PBE0@PBE predicts that a 2D sheet of ordered MoS1.5Se0.5 has a calculated smallest direct gap of 2.893 eV.

PBE predicts that rhombohedral GaBP2 (R3m, No. 160) ((0001) plane strained biaxially by -0.8%) has a calculated smallest direct gap of 1.224 eV.

PBEsol0 predicts that triclinic CdVAsO6 (P-1, No. 2) has a calculated smallest direct gap of 3.688 eV.

GW (G₀W₀@LDA) gives tetragonal lead(II) titanate (P4mm, No. 99) ((001) plane strained biaxially by +0.8%) a calculated smallest direct gap of 3.523 eV.

HSE06 gives SnWO5 (Cm) (+1.5% biaxial strain in the (001) plane) a calculated smallest direct gap of 3.769 eV.

r2SCAN predicts that rock-salt NaF (Fm-3m) (at 3 GPa) has a calculated smallest direct gap of 7.684 eV. When NaF (Fm-3m) at ambient pressure is measured, the band gap is 11.0 eV.

GLLB-SC predicts that ZnTe (P63mc) (at 2 GPa) has a calculated smallest direct gap of 2.336 eV. In the lab, ZnTe (F-43m) at ambient pressure shows a band gap of 2.2 eV (approximate).

PBEsol predicts that rhombohedral scandium orthoaluminate (R3m, No. 160) has a calculated smallest direct gap of 4.269 eV.

optB88-vdW predicts that HfZrO4 (I41/a) (+1.5% uniaxial strain along [001], other dimensions held) has a calculated smallest direct gap of 4.333 eV.

GW (G₀W₀@PBE) gives tetragonal SnSi2 (tin silicide) (I-4m2, No. 119) ((110) plane strained biaxially by +1.6%) a calculated smallest direct gap of 0.716 eV.

LDA gives tetragonal KMgSb (potassium magnesium antimonide) (P4/nmm, No. 129) ((001) plane strained biaxially by -1.5%) a calculated smallest direct gap of 1.372 eV.

GW (G₀W₀@PBE) gives C (Fd-3m) (-1.5% uniaxial strain along [110], other dimensions held) a calculated smallest direct gap of 7.080 eV. Experimentally, unstrained C (Fd-3m) has a smallest direct gap of 7.3 eV (ultraviolet reflectance with Kramers-Kronig analysis).